First-principles data

Crystal  Space group  System  Method  Remark  Result  experimental value
Zr4NiGa  P4/mcc  -  HSE06  -  D(E) averaged from about 0.4 eV below to about 0.4 eV above E_F 0.892 states/eV per atom; maximum zone-centre phonon frequency ω_max of the modelled cell 233.1 cm-1  -
CaScTaIr2  -  (100) surface slab, ~9 Å thick, outermost Ir replaced by Rh  HSE06  doubtful  workfunction 3.39 eV  -
YGaGe  P3m1  -  r2SCAN  -  ΔH_f -0.74 eV/atom  -
MgZrPdZn(110) slab  F-43m  slab thickness = 13.7 Å  r2SCAN+SOC  -  workfunction 3.89 eV  -
niobia  P-1  cobalt-on-niobium substitution, 1 out of 8  optB88-vdW  doubtful: it includes the strain energy of another functional's geometry  substitutional energy 8.94 eV  -
Sc6Fe3Zn3B2C  C2/m  -  PBEsol+SOC  -  magnetic moment 0.03 μB per atom  -
Fe2CoNi2  R-3m  -  r2SCAN  -  D(E) averaged from about 0.2 eV below to about 0.2 eV above E_F 0.824 states/eV per atom; spin polarization ratio near the Fermi energy -67.39 %; maximum site-projected spin moment 2.898 μB  -
IrIn2O6(001) slab  Pnnm  slab thickness = 13.1 Å  HSE06  doubtful: it includes the strain energy of another functional's geometry  surface formation energy 1.44 J/m^2  -
ZrS  P4/nmm  Br substituting for S, 1 in 16  MACE-MPA-0 (machine-learned potential)  -  substitutional energy 1.98 eV  -
YPtP(11-20) slab  P-6m2  slab thickness = 6.1 Å  PBEsol  -  workfunction 4.08 eV  -
Au6Cu7(10-11) slab  R-3m  slab thickness = 8.4 Å  r2SCAN  -  workfunction 4.72 eV  -
RuNi6Zn  P4/mmm  neutral interstitial hydrogen, supercell of 32 atoms  HISS  -  D(E) averaged from about 0.4 eV below to about 0.4 eV above E_F 0.510 states/eV per atom  -
Ba2Au  I4/mcm  neutral vacancy on the barium sublattice, 24-atom supercell, Ba-rich conditions  r2SCAN  -  formation energy E_f 0.85 eV  -
AgCu2Al(001) slab  Pmmn  slab thickness = 14.0 Å  r2SCAN+SOC  -  surface formation energy 1.08 J/m^2  -
TiSnPtSe6  P312  sheet, 1 layer  r2SCAN  -  harmonic mean of the directional hole effective masses 0.278 m0  -
Ni2CuAl4(010) slab  Amm2  slab thickness = 5.5 Å  PBEsol  doubtful: the cells may differ in a second way, such as a distortion that only some of them made, so their differences needn't come from the stated change  D(E) averaged from about 0.2 eV below to about 0.2 eV above E_F 0.464 states/eV per atom  -
Ti2SnN  P63/mmc  (11-20) surface, 7.8 Å film  LDA  -  theoretical band-gap energy 0.00 eV  -
Ca2Rh3AlSi4  P-4m2  neutral vacancy on the calcium sublattice, supercell of 30 atoms  HSE06  -  D(E) averaged from about 0.4 eV below to about 0.4 eV above E_F 0.414 states/eV per atom  -
AgSnInSe3(010) slab  Cmcm  slab thickness = 13.4 Å  r2SCAN  -  EA 3.86 eV  -
BaPtAuBiSb(010) slab  P2_1/m  slab thickness = 7.2 Å  SevenNet-l3i5 (machine-learned potential)  -  surface formation energy 0.40 J/m^2  -
magnetite (ferrosoferric oxide)  -  silicon-on-oxygen substitution, 12.5% Si doping  PBEsol  doubtful: the cells may be in different spin or electronic states, so their differences needn't come from the stated change  D(E) averaged from about 0.4 eV below to about 0.4 eV above E_F 0.829 states/eV per atom; spin polarization ratio near the Fermi energy -37.46 %; M_tot per cell 10.88 μB; maximum site-projected spin moment 3.498 μB  -
La3FeC3  Cmcm  -  BLYP  -  D(E) averaged from about 0.4 eV below to about 0.4 eV above E_F 0.624 states/eV per atom; spin polarization ratio near the Fermi energy -0.38 %; maximum site-projected spin moment 0.558 μB  -
manganese(II) fluorosulfate  P-3  two-dimensional structure, layer count 1  mTASK  -  magnetic moment 0.45 μB per atom  -
Ca3InN3  Cmcm  (001) surface, 5.0 Å film  vdW-DF-C09  doubtful: it includes the strain energy of another functional's geometry  surface formation energy 0.87 J/m^2  -
La2AgF8  C2/m  (010) surface, 11.3 Å film  PBEsol  -  theoretical band-gap energy 0.00 eV  -
BeZnTe2  Pmc2_1  neutral vacancy on the tellurium sublattice (site 1 of 2), 32-atom cell, chemical potentials of the pure elements  r2SCAN+rVV10  -  formation energy E_f 3.66 eV  -
Y3ScAl4(110) slab  P4/mmm  slab thickness = 7.4 Å  r2SCAN  -  surface formation energy 1.25 J/m^2  -
Ti5Mo  Cmmm  -  r2SCAN  -  density 5.488 g/cm^3; average nearest-neighbour interatomic distance 2.687 angstrom; a-axis lattice constant 4.571 angstrom; b-axis length 14.07 angstrom; lattice parameter c 3.155 angstrom; average distance d_avg from Ti to the 8 nearest atoms 2.848 angstrom  -
AgSnCrSe3  Cmcm  -  HSEsol  -  magnetic moment 0.50 μB per atom  -
PtNi2Cu5  I4/mmm  -  HSE06  -  D(E) averaged from about 0.2 eV below to about 0.2 eV above E_F 0.309 states/eV per atom  -
CaF2  Fm-3m  (311) surface, 6.5 Å film  r2SCAN  -  theoretical minimum direct band gap 6.971 eV  bulk CaF2 (Fm-3m): smallest direct gap 12.1 eV (far-UV reflectance)
SrMgRh4  F-43m  -  PBEsol  -  D(E) averaged from about 0.4 eV below to about 0.4 eV above E_F 1.146 states/eV per atom; isotropic shear modulus μ (Hill approximation) 38.96 GPa; Hill-averaged Young's modulus 107.2 GPa; C11 176.5 GPa; C12 127.2 GPa; C44 52.90 GPa  -